| crystal | space group | system | experiment | method | remark | result |
|---|---|---|---|---|---|---|
| LiF | Fm-3m | - | - | PBEsol | - | electron effective mass 0.90 mₑ |
| Ta3SiC4 | P-43m, cubic | uniaxial strain ∥ [001]: +3%, transverse dimensions constant | - | PBEsol | - | electronic DOS in a window of about ±0.2 eV centered on the Fermi energy 0.573 states/eV per atom; elastic strain energy 10.43 meV atom⁻¹; σ (uniaxial, tension positive) 8.494 GPa |
| B2 PdMn | Pm-3m, cubic | - | PdMn (CuAuI type, P4/mmm): ordered moment = 4.4 μB (for Mn, 298 K, neutron diffraction) | PBE | - | electronic DOS in a window of about ±0.4 eV centered on the Fermi energy 0.586 states/eV per atom; maximum spin magnetic moment on a single atom 3.908 μ_B |
| Al5BN6 | R3, rhombohedral | - | - | HSE06@PBE | - | theoretical E_gap 5.78 eV |
| Pt3NiGeSi3 | Pm, monoclinic | external pressure of 5 GPa | - | r²SCAN | - | V/N 14.3 Å3/atom |
| PdRuCo8 | P2/m | -1% biaxial strain in the (010) plane | - | rev-vdW-DF2 | - | magnetization M 1.27 μB per atom |
| BAl2N3 | P3m1, trigonal | - | - | PET-OMAD-S (machine-learned potential) | - | V/N 9.0 Å3/atom |
| magnesium sulfide | F-43m, cubic | - | - | HSE06@PBE | - | theoretical E_gap 4.36 eV |
| ZnLa2O4 | I4/mmm, tetragonal | - | - | PBEsol+U | - | theoretical E_gap 1.03 eV |
| In2CTe | R3m, rhombohedral | (0001) biaxial strain, ε = +2% | - | PBE | - | ε⊥ (normal to the (0001) plane) -0.987 % |
| 1T-iron(II) iodide | - | uniaxial strain ∥ [11-20]: +2%, transverse dimensions constant | - | r2SCAN+rVV10 | - | mean NN distance 2.810 Å; minimum first-shell coordination distance d_min of I 2.810 Å; largest I–ligand distance in the first coordination shell 2.837 Å |
| HfTaC | R3m, rhombohedral | - | - | PBEsol | - | mass density 13.98 g/cm3; mean NN distance 2.192 Å; lattice constant a 3.175 Å; c 15.16 Å; ⟨d⟩ from the Hf site to its 3 NNs 2.245 Å |
| LaYSc2O6 | R32, rhombohedral | - | - | PBE | - | V/N 13.1 Å3/atom |
| germanium telluride | Pnma, orthorhombic | - | GeTe (Fm-3m): volume = 26.81 Å³/atom (diffraction) | PBEsol | doubtful | V/N 25.8 Å3/atom |
| vanadium nitride | F-43m, cubic | - | VN (B1 rock-salt, Fm-3m): density = 6.04 g/cm³ (directly measured, not X-ray) | LDA | - | mass density 5.240 g/cm3; mean NN distance 1.884 Å; lattice constant a 4.350 Å; ⟨d⟩ from the V site to its 4 NNs 1.884 Å |
| lithium tellurite | Cc, monoclinic | (100) biaxial strain, ε = -0.5% | unstrained Li2TeO3 (C2/m): volume = 27.53 Å³/atom (diffraction) | LDA | - | V/N 11.7 Å3/atom |